{"compound": "Ti3ZnN", "space_group": "P63/mmc", "method": "PET-OMat-S (machine-learned potential)", "isotropic shear modulus μ (Hill approximation) [GPa]": 61.08, "VRH Young's modulus [GPa]": 158.3, "second-order elastic constant C11 [GPa]": 238.1, "second-order elastic constant C12 [GPa]": 74.33, "second-order elastic constant C13 [GPa]": 72.97, "second-order elastic constant C33 [GPa]": 247.3}
{"compound": "Y2Ir2Cd", "space_group": "Immm", "method": "PET-OMat-S (machine-learned potential)", "compression modulus [GPa]": 109}
{"compound": "ordered BaSe0.25Te0.75", "space_group": "#47", "system": "under 6 GPa pressure", "method": "r2SCAN+D4", "lowest Γ-point phonon frequency excluding acoustic modes (imaginary reported as negative) [1/cm]": 37.65, "one-third of the trace of the high-frequency dielectric tensor": 5.771, "directionally averaged long-wavelength refractive index": 2.402}
{"compound": "ordered HgPbS0.5Se0.5Te", "space_group": "#35", "method": "r²SCAN", "E_form [eV per atom]": -0.25}
{"compound": "rock-salt MgSe", "space_group": "Fm-3m", "system": "+1.2% uniaxial strain along [001]", "method": "LDA", "remark": "without LO-TO splitting", "highest-frequency Γ mode without LO–TO splitting [1/cm]": 202}
{"compound": "ordered Cs2AuP0.5As0.5", "space_group": "#38", "method": "PBEsol", "cell volume per atom [Å³/atom]": 34.2}
{"compound": "Cd2MgS2Te", "space_group": "#44", "method": "HSE06", "computed smallest direct gap [eV]": 1.966}
{"compound": "ordered Sn0.375Ge0.625", "space_group": "#25", "method": "GFN1-xTB (tight binding)", "remark": "without LO-TO splitting", "highest-frequency Γ mode without LO–TO splitting [1/cm]": 237}
{"compound": "MgLi2SiTe4", "space_group": "I-42m", "system": "+2% uniaxial strain along [100]", "method": "LDA", "elastic strain energy [meV atom⁻¹]": 0.763, "σ (uniaxial, tension positive) [GPa]": 0.444}
{"compound": "Ru5Ni", "space_group": "#187", "system": "under 10 GPa pressure", "method": "r²SCAN", "lowest Γ-point phonon frequency excluding acoustic modes (imaginary reported as negative) [1/cm]": 85.70}
{"compound": "Bi2S2Se", "space_group": "#71", "method": "PBEsol", "remark": "without LO-TO splitting", "highest-frequency Γ mode without LO–TO splitting [1/cm]": 213}
{"compound": "Sn3S4Se2", "space_group": "C2/m", "method": "mBEEF", "remark": "doubtful: it includes the strain energy of another functional's geometry", "E_form [eV per atom]": -0.38}
{"compound": "Ba4Ta2O9", "space_group": "#176", "method": "r2SCAN+D3(BJ)-ATM", "computed band-gap energy [eV]": 4.61}
{"compound": "ordered Mg0.5Zn0.25Cd0.25O", "space_group": "#82", "method": "MGGAC", "electron effective mass [m0]": 0.29}
{"compound": "orthorhombic LaInO3", "space_group": "Pnma", "system": "-2.25% uniaxial strain along [100]", "method": "r²SCAN", "lattice constant a [Å]": 5.816, "lattice parameter b [Å]": 8.316, "c lattice constant [Å]": 5.782, "mass per unit volume [g/cm3]": 7.166, "average nearest-neighbour interatomic distance [Å]": 2.205, "minimum first-shell distance around O [Å]": 2.151, "experiment": "LaInO3 (orthorhombic perovskite, Pnma): a = 5.722 Å (a, setting, on the paper's own axes)"}
{"compound": "YRuGe3", "space_group": "I4mm", "method": "PBEsol", "E_form [eV per atom]": -0.57}
{"compound": "In2GaBBi2Sb2", "space_group": "Pmm2", "method": "PBEsol", "computed band-gap energy [eV]": 0.00}
{"compound": "Ga2AlP2As", "space_group": "#119", "method": "GFN1-xTB (tight binding)", "second-order elastic constant C44 [GPa]": 43.46, "νH": 0.274, "Vickers hardness predicted by an empirical model [GPa]": 5.239, "longitudinal wave speed cL in a polycrystal [km s⁻¹]": 5.457, "transverse elastic wave velocity in the polycrystal [km s⁻¹]": 3.047, "Debye temperature ΘD from the average sound velocity [K]": 357.9}
{"compound": "CaHfIrAl", "space_group": "#216", "method": "PBEsol", "electron effective mass [m0]": 0.85}
{"compound": "RuNi7", "space_group": "#225", "method": "PBEsol+DMFT", "maximum long-time d-shell magnetic moment in the paramagnetic phase [μB]": 0.437, "largest equal-time local magnetic moment of any d shell [μB]": 1.592, "effective mass enhancement": 1.970}
{"compound": "SrAuCuSi2", "space_group": "#119", "system": "uniaxially strained by -1.6% along [001]", "method": "MS0", "cell volume per atom [Å³/atom]": 18.2}
{"compound": "Ca2PtSn", "space_group": "#123", "method": "OFR2", "remark": "doubtful", "electronic density of states near the Fermi level (within about 0.2 eV) [states/eV per atom]": 0.323, "average Fermi velocity [10⁵ m/s]": 8.497}
{"compound": "ordered AlP0.5As0.25Sb0.25", "space_group": "#111", "method": "r²SCAN", "second-order elastic constant C13 [GPa]": 55.66, "second-order elastic constant C33 [GPa]": 116.7, "second-order elastic constant C44 [GPa]": 56.28, "νH": 0.257, "Vickers hardness predicted by an empirical model [GPa]": 6.673, "longitudinal wave speed cL in a polycrystal [km s⁻¹]": 6.410}
{"compound": "Cu4As", "space_group": "I4/m", "system": "+1.2% uniaxial strain along [110]", "method": "PET-OMAD-S (machine-learned potential)", "cell volume per atom [Å³/atom]": 12.4}
{"compound": "BaCd2Pb3S6", "space_group": "#12", "method": "PBEsol", "cell volume per atom [Å³/atom]": 24.6}
{"compound": "ThSeF2", "space_group": "Pmmn", "method": "LDA", "computed smallest direct gap [eV]": 2.016}
{"compound": "BaLaAuTe3", "space_group": "#63", "method": "PBEsol", "computed band-gap energy [eV]": 0.72}
{"compound": "ordered In0.5Al1.5NAs", "space_group": "#156", "method": "vdW-DF2", "electronic density of states near the Fermi level (within about 0.2 eV) [states/eV per atom]": 0.086}
{"compound": "Sc4As3Se", "space_group": "#65", "system": "keeping the Sc4Sb3Se lattice", "method": "MACE-MPA-0 (machine-learned potential)", "remark": "without LO-TO splitting", "highest-frequency Γ mode without LO–TO splitting [1/cm]": 203}
{"compound": "ordered Ba0.5Sr0.5O2", "space_group": "#65", "method": "r2SCAN+D4", "hole conductivity effective mass (directional harmonic mean) [m0]": 2.626}
{"compound": "NbMn4Cd", "space_group": "#216", "method": "LDA", "electronic density of states near the Fermi level (within about 0.2 eV) [states/eV per atom]": 1.491, "electron spin polarization in an energy window around EF [%]": 17.56, "highest spin magnetic moment among all atomic sites [μB]": 0.227}
{"compound": "ZnV2O6", "space_group": "C2", "system": "+1.5% biaxial strain in the (100) plane, other dimensions held", "method": "PBEsol", "remark": "without LO-TO splitting", "highest-frequency Γ mode without LO–TO splitting [1/cm]": 986, "experiment": "unstrained ZnV2O6 (C2/m): highest zone-centre phonon 914 cm⁻¹ (powder, Raman)"}